Simulation summary

Compound	Space group	System	Method	Atomic volume [A^3/atom]	measured
IrInO	R-3	-	r2SCAN meta-GGA	15.0	-
CoFe2O4	Imma	-	r²SCAN+U	10.6	-
Hf3N4	Fd-3m	-	r2SCAN meta-GGA	13.2	Hf3N4 (I-43d): volume 10.75 Å³/atom (diffraction)
AgNiPS4	C2/m	-	r²SCAN+rVV10	19.2	-
Mn7As3	I4/mmm	-	r²SCAN+rVV10	14.5	-
YBiO	Cmcm	-	r²SCAN+rVV10	22.8	-
Ti2HfO6	C2/c	-	r2SCAN meta-GGA	11.2	-
In2PtGeS5	P32	-	r²SCAN+rVV10	21.0	-
NbCr2C2	P63/mmc	-	r2SCAN meta-GGA	11.2	-
Nb2S5	Cm	-	r²SCAN+rVV10	21.3	-
GaGeF7	C2	no spin	r²SCAN+U+rVV10	10.9	-
Fe7K5O13	F23	-	r²SCAN+U	18.3	-